Calculated properties

- Sn2ZnO3 [P4/nmm], at 2 GPa: LDA volume 16 Å3/atom
- Cs2Se [P63/mmc]: rVV10 (remark: doubtful) hole effective mass (harmonic mean over directions) 0.849 m_0
- HfTiSi2C4 [P3m1], -1.5% biaxial strain in the (0001) plane: GW (G0W0@PBE) theoretical electronic band gap 1.4 eV
- CoNiSn4 [P4/mmm]: PBEsol volume 19 Å3/atom
- alpha-quartz SiO2 [P3221, no. 154], under uniaxial strain of +3% in the [1-100] direction: non-SCC DFTB (tight binding) volume 13 Å3/atom [experiment: unstrained SiO2 (P3121): volume 12.62 Å³/atom (diffraction)]
- Ni2MnGa [Fm-3m], +1% biaxial strain in the (001) plane: PBE net magnetization 1.0 μB/atom [experiment: unstrained Ni2MnGa (L21, Fm-3m): saturation moment per atom 1.04 μB (spontaneous magnetisation at 4.2 or 5 K)]
- L12 Fe3Ga [Pm-3m], -1.6% uniaxial strain along [001]: LAK net magnetization 1.9 μB/atom
- InGaS3 [R32], +0.8% biaxial strain in the (0001) plane: HSE06@PBE theoretical electronic band gap 1.3 eV [experiment: unstrained InGaS3 (P61): band gap 2.73 eV (imaging spectroscopic ellipsometry)]
- Cs2AgBiCl6 [Fm-3m, no. 225], lattice fixed to that of Cs2AgInCl6: PBE0 theoretical min. direct gap 4.591 eV
- KTaO3 [Pm-3m, no. 221], initial symmetry P4/mbm: r²SCAN E_form -3.0 eV/atom [experiment: formation enthalpy -1408 kJ/mol (perovskite, powder, calorimetry)]
- MgZn2O3 [P3m1, no. 156], -3% [1-100] uniaxial strain, lateral dimensions fixed: PBEsol hole effective mass (harmonic mean over directions) 0.820 m_0, E_strain 7.199 meV atom⁻¹, uniaxial normal stress (compression negative) -6.159 GPa
- γ-SnF2, -1% (001) biaxial strain: PBEsol E_strain 0.984 meV atom⁻¹, ⟨σ∥⟩ (tension positive) -0.446 GPa